{"compound": "Ba2Zn2Sb2O", "space_group": "P6_3/mmc", "method": "r2SCAN+D3(BJ)-ATM", "effective mass of electrons [m0]": 0.27}
{"compound": "ZrNbGe2Sb2", "space_group": "P4mm", "system": "biaxially strained by -2% in the (001) plane", "method": "LDA", "D(E) averaged from about 0.2 eV below to about 0.2 eV above EF [states/eV per atom]": 0.268, "E(ε) − E(0) [meV/atom]": 12.92, "mean in-plane stress (negative in compression) [GPa]": -5.391}
{"compound": "V2Rh3Ir3", "space_group": "P-6m2", "method": "LDA (VWN)", "D(E) averaged from about 0.2 eV below to about 0.2 eV above EF [states/eV per atom]": 0.511}
{"compound": "AuPS2", "space_group": "Pm", "method": "rVV10", "remark": "without LO-TO splitting", "maximum zone-center phonon frequency (no LO-TO splitting) [cm⁻¹]": 553}
{"compound": "gamma′-Ni3Al", "space_group": "Pm-3m", "system": "+1.6% biaxial strain in the (001) plane, other dimensions held", "method": "r2SCAN+rVV10", "D(E) averaged from about 0.2 eV below to about 0.2 eV above EF [states/eV per atom]": 0.559, "average electron speed at the Fermi level [10⁵ m/s]": 3.112, "electron spin polarization in an energy window around EF [%]": -62.07, "maximum local spin moment [Bohr magnetons]": 0.360, "E(ε) − E(0) [meV/atom]": 7.539, "mean in-plane stress (negative in compression) [GPa]": 6.619, "measured": "unstrained Ni3Al (cubic Cu3Au type (L1_2), Pm-3m): ordered moment 0.075 μB (for Ni, magnetisation)"}
{"compound": "3R-tungsten(IV) sulfide", "system": "+1.2% shear, axes [11-20] and [1-100]", "method": "GFN1-xTB (tight binding)", "remark": "without LO-TO splitting", "maximum zone-center phonon frequency (no LO-TO splitting) [cm⁻¹]": 445, "measured": "WS2 (P63/mmc): highest zone-centre phonon 438 cm⁻¹ (at 300 K, by infrared reflectance, on a pressed pellet)"}
{"compound": "CaMg2NP", "space_group": "P4/mmm", "method": "PBEsol", "lowest zone-center optical phonon frequency (negative if imaginary) [cm⁻¹]": -128.5}
{"compound": "Nb4Rh4Ga2BiSb", "space_group": "I-4", "method": "PET-MAD-S 1.6 (machine-learned potential)", "volume [Å^3/atom]": 18.8}
{"compound": "PbZn3Se2Te2", "space_group": "Cm", "method": "OFR2", "formation energy from the elements [eV per atom]": -0.48}
{"compound": "RhCu2Ga", "space_group": "P4/mmm", "method": "LDA", "volume [Å^3/atom]": 12.2}
{"compound": "lithium monoboride", "space_group": "P6_3/mmc", "method": "LDA", "calculated bandgap [eV]": 0.00}
{"compound": "Ti2W2N3", "space_group": "I4/mmm", "method": "PET-OMat-S (machine-learned potential)", "elastic constant C44 [GPa]": 127.1, "VRH Poisson's ratio": 0.263, "polycrystalline longitudinal sound velocity [km/s]": 6.915, "aggregate shear-wave velocity VS [km/s]": 3.920, "θD from the mean sound velocity [K]": 587.5}
{"compound": "Heusler HfCu2Al", "space_group": "Fm-3m", "method": "LDA", "calculated bandgap [eV]": 0.00}
{"compound": "H2CdO2", "space_group": "Cm", "system": "+3% biaxial strain in the (001) plane, other dimensions held", "method": "PBEsol", "remark": "without LO-TO splitting", "maximum zone-center phonon frequency (no LO-TO splitting) [cm⁻¹]": 3641, "measured": "unstrained H2CdO2 (P-3m1): highest zone-centre phonon 3607 cm⁻¹ (powder, infrared absorption)"}
{"compound": "ScSbO4", "space_group": "Cmmm", "method": "PBEsol", "remark": "without LO-TO splitting", "maximum zone-center phonon frequency (no LO-TO splitting) [cm⁻¹]": 746}
{"compound": "Ba2LuPO6", "space_group": "Fm-3m", "method": "BEEF-vdW", "calculated bandgap [eV]": 4.16}
{"compound": "scheelite strontium tungsten oxide", "space_group": "I4_1/a", "system": "uniaxial [110] strain of +1.6%, laterally clamped", "method": "SCAN0", "calculated lowest direct band-gap energy E_dir [eV]": 7.087}
{"compound": "TaNbAs2", "space_group": "Pc", "method": "PBEsol", "formation energy from the elements [eV per atom]": -0.68}
{"compound": "SrAg3Ga2", "space_group": "P6/mmm", "method": "HSE06", "volume [Å^3/atom]": 21.3}
{"compound": "Ba2N2Cl", "space_group": "C2/c", "method": "r2SCAN", "mean distance d_avg of the 6 nearest atoms from the Cl site [Å]": 3.307}
{"compound": "BaSrCu4O4", "space_group": "I-4m2", "method": "LDA", "formation energy from the elements [eV per atom]": -1.54}
{"compound": "NbAl5", "space_group": "P6322", "method": "r2SCAN", "formation energy from the elements [eV per atom]": -0.24}
{"compound": "ZrWIr6", "space_group": "P-6m2", "method": "HISS+SOC", "D(E) averaged from about 0.2 eV below to about 0.2 eV above EF [states/eV per atom]": 0.265}
{"compound": "Hg2SnSiAs4", "space_group": "I-42m", "method": "r2SCAN", "D(E) averaged from about 0.2 eV below to about 0.2 eV above EF [states/eV per atom]": 0.073}